2H-tin(IV) sulfide (space group P$\bar{3}$m1) / r²SCAN0 / ε$_{∞}$ 5.47; vs measured: electronic permittivity = 5.7 (along c)
1T-zirconium(IV) sulfide (space group P$\bar{3}$m1) / HSE06+D3 / ε$_{∞}$ 8.02; vs measured: electronic permittivity = 9.23 (CdI2 type, in the basal plane, 298 K, infrared reflectance)
6H-perovskite Ba$_{3}$ZnSb$_{2}$O$_{9}$ / revPBE / ε$_{∞}$ 4.34
paraelectric antimony sulfide iodide / PBE0 / ε$_{∞}$ 7.29; vs measured: SbSI (phase not stated): electronic permittivity = 10 (along c, 295 K)
chalcopyrite zinc tin diphosphide, on the r2SCAN structure / r²SCAN with spin-orbit coupling (remark: by independent particles and with the shift to HSE06's gap) / ε$_{∞}$ 9.89; vs measured: electronic permittivity = 8.08 (chalcopyrite, 300 K)
tetragonal KN3 (space group I4/mcm) / RPBE / ε$_{∞}$ 2.30; vs measured: electronic permittivity = 2.3
ilmenite NiTiO3 (space group R-3) / DFT (PBEsol) / ε$_{∞}$ 9.96
Ba$_{3}$NiTa$_{2}$O$_{9}$ (barium nickel tantalate) (space group P$\bar{3}$m1) / PBE0 / ε$_{∞}$ 4.30
B1 potassium fluoride / r2SCAN meta-GGA / ε$_{∞}$ 1.94; vs measured: electronic permittivity = 1.85
rock-salt NaBr (space group Fm-3m), on the r2SCAN+rVV10 structure / r²SCAN+rVV10 with independent particles and r²SCAN+rVV10's gap / ε$_{∞}$ 2.96; vs measured: electronic permittivity = 2.6 (NaCl structure, 290 K)
Zn2Te3O8 (space group C2/c) / BLYP (remark: it relaxed far from the starting structure) / ε$_{∞}$ 3.76
γ-CuBr (space group F-43m) / DFT (PBE) / ε$_{∞}$ 6.30; vs measured: electronic permittivity = 4.06 (γ, 298 K)